rVV10 predicts that Sc3CrO6 in R-3 has a spin moment at the Cr site of 2.37 μ_B. GGA-PBEsol gives YbAgGe in P-62m an isotropic shear modulus of 37.7 GPa, a polycrystalline Young's modulus E of 97.7 GPa, an isotropic Poisson's ratio of 0.297, an elastic modulus C11 of 120 GPa, an elastic modulus C12 of 50.3 GPa and an elastic modulus C13 of 68.0 GPa. Experiment gives it a C11 of 61.8 GPa (hexagonal, single crystal, 4.2 K, zero field, ultrasonic phase comparison). vdW-DF2 predicts that monoclinic K2AgIn3Se6 in C2/c has a formation energy per atom of -0.79 eV per atom. B3LYP gives antifluorite beryllium carbide a unit-cell parameter a of 4.318 Å. Measurements on it find a = 4.339 Å (cubic). optB88-vdW predicts that cubic Be3Mn4Si3O12S in P-43n has a unit-cell parameter a of 8.278 Å. Measurements on it find a = 8.29 Å (helvite, approximate, natural mineral). r2SCAN-L predicts that demicheleite-(I) (bismuth sulfoiodide) has a formation energy per atom of -0.50 eV per atom. In experiments on it, the formation enthalpy is -120 kJ/mol (at 298 K, by electromotive force measurements). r2SCAN+rVV10 predicts that zinc-blende AlAs in F-43m has a longitudinal sound velocity of 6.07 km s⁻¹, a transverse speed of sound of 3.46 km s⁻¹ and a Debye characteristic temperature of 401 K. Experimentally, it has a longitudinal speed of sound of 5.7 km/s (approximate, derived from GaAs/AlAs superlattice line frequencies with elastic model, along growth axis, Raman folded acoustic phonons) and a Debye temperature of 417 K (sphalerite). GLLB-SC predicts that double perovskite barium magnesium tungstate in Fm-3m (with r2SCAN cell and atomic positions) has a calculated direct gap E_g^dir of 5.16 eV. LAK predicts that spinel MnV2O4 has a formation energy per atom of -2.58 eV per atom. r²SCAN predicts that monticellite (calcium magnesium orthosilicate) in Pnma has an isotropic shear modulus of 59.1 GPa, a polycrystalline Young's modulus E of 150 GPa, an isotropic Poisson's ratio of 0.274, an elastic modulus C11 of 156 GPa, an elastic modulus C12 of 80.4 GPa and an elastic modulus C13 of 61.3 GPa. Measurements on CaMgSiO4 (Pnma) find a shear modulus of 55.2 GPa (monticellite (olivine), single crystal, 298 K, isotropic average). PET-OMATPES (a learned potential that was trained on r2SCAN), at its own relaxed structure and not DFT's gives cubic copper aluminate in Fd-3m a cell volume per atom of 9.3 Å³ per atom. As measured, it has a volume of 9.33 Å³/atom (diffraction). rev-vdW-DF2 gives cubic cesium lead chloride a bulk modulus B of 24 GPa. When CsPbCl3 (Pm-3m) is measured, the bulk modulus is 20.5 GPa (cubic perovskite, single crystal, 323 K, adiabatic, Hill average from single-crystal elastic constants, ultrasonic pulse). optB88-vdW gives rock-salt chromium nitride an isotropic shear modulus of 155 GPa, a polycrystalline Young's modulus E of 388 GPa and an isotropic Poisson's ratio of 0.246. In the lab, it shows a Young's modulus of 400 GPa (B1-NaCl). In the lab, CrN (Fm-3m) shows a Poisson's ratio of 0.22 (film). r²SCAN gives trigonal calcium iodide in P-3m1 a formation energy per atom of -1.86 eV per atom. Experimentally, CaI2 (P-3m1) has a formation enthalpy of -127.8 kcal/mol (CdI2 type, 298 K). optB86b-vdW predicts that orthorhombic BaV2O5(SeO3) in Pnma has a calculated bandgap energy of 1.83 eV. In experiments on it, the band gap is 2.13 eV (powder, UV-vis diffuse reflectance). AM05 predicts that rock-salt titanium carbide in Fm-3m has an isotropic shear modulus of 190 GPa, a polycrystalline Young's modulus E of 462 GPa, an isotropic Poisson's ratio of 0.214, an elastic modulus C11 of 562 GPa, an elastic modulus C12 of 122 GPa and an elastic modulus C13 of 122 GPa. In the lab, it shows a shear modulus of 186 GPa (single crystal, 298 K), a Young's modulus of 462 GPa (298 K), a Poisson's ratio of 0.19 (bulk value), a C11 of 500 GPa (NaCl structure) and a C12 of 113 GPa (NaCl structure). r2SCAN+rVV10 gives tetragonal LuAg2 in I4/mmm a crystal cohesive energy of 3.96 eV per atom. CAM-B3LYP gives orthorhombic NaSc(SeO3)2 in Pnma (with r2SCAN cell and atomic positions) a calculated direct gap E_g^dir of 8.59 eV. Measurements on it find an optical gap of 5.5 eV (298 K, UV-vis diffuse reflectance). vdW-DF-cx predicts that CaZn2 in Imma has an isotropic shear modulus of 26.3 GPa, a polycrystalline Young's modulus E of 67.3 GPa, an isotropic Poisson's ratio of 0.279, an elastic modulus C11 of 115 GPa, an elastic modulus C12 of 16.4 GPa and an elastic modulus C13 of 37.4 GPa. GGA-PBE gives orthorhombic BiMg2VO6 in Pnma a cell volume per atom of 13.7 Å³ per atom. B3LYP gives gamma-copper(I) iodide in F-43m a calculated bandgap energy of 2.74 eV. As measured, it has a band gap of 2.95 eV (sphalerite, 298 K, direct). SCAN gives orthorhombic Cs2CuNbSe4 in Fddd a unit-cell parameter a of 5.761 Å, a cell length b of 14.706 Å and a unit-cell parameter c of 25.681 Å. Experiment gives it a = 5.804, b = 14.486, c = 25.418 Å (293 K, diffraction, on the paper's own axes). revPBE+D3 gives triclinic Cs2In2(Te4O10)(TeO3)2 in P-1 a cell volume per atom of 18.3 Å³ per atom. As measured, it has a volume of 17.95 Å³/atom (298 K, diffraction). HSEsol gives rhombohedral thallium(I) oxide in R-3m a cell volume per atom of 22.4 Å³ per atom. As measured, Tl2O (R-3m) has a volume of 22.51 Å³/atom (diffraction). vdW-DF3-opt2 gives rhombohedral lanthanum aluminate in R-3c a formation energy per atom of -3.57 eV per atom. Measurements on it find a formation enthalpy of -3588 kJ/mol for La2Al2O6 (298 K). PBE0 gives FeTe2O5Br in P21/c a spin moment at the Fe site of 3.97 μ_B. In the lab, it shows an ordered moment of 4.02 μB (single crystal, for Fe, amplitude of incommensurate modulated moment, combined 1.8 K and 5 K data, neutron diffraction). HSE predicts that iron aluminate spinel has a cell volume per atom of 9.6 Å³ per atom. As measured, FeAl2O4 (Fd-3m) has a volume of 9.69 Å³/atom (diffraction). GGA-PBE gives half-Heusler GdPdBi a formation energy per atom of -0.94 eV per atom. PBE+U predicts that cubic cobalt triantimonide in Im-3 has a bulk modulus B of 83 GPa. Experiment gives it a bulk modulus of 84 GPa (skutterudite). revPBE gives wurtzite copper hydride an elastic modulus C33 of 143 GPa, an elastic modulus C44 of 33.2 GPa and an elastic modulus C66 of 31.6 GPa. vdW-DF2 predicts that orthorhombic tantalum nickel sulfide in Cmcm has a cell volume per atom of 21.8 Å³ per atom. r2SCAN+D3 gives hexagonal cesium manganese bromide in P63/mmc an elastic modulus C33 of 44.5 GPa, an elastic modulus C44 of 4.2 GPa and an elastic modulus C66 of 10.5 GPa. Measurements on it find a C33 of 39.3 GPa (single crystal, 298 K, ultrasonic phase comparison) and a C44 of 2.9 GPa (single crystal, 298 K, ultrasonic phase comparison).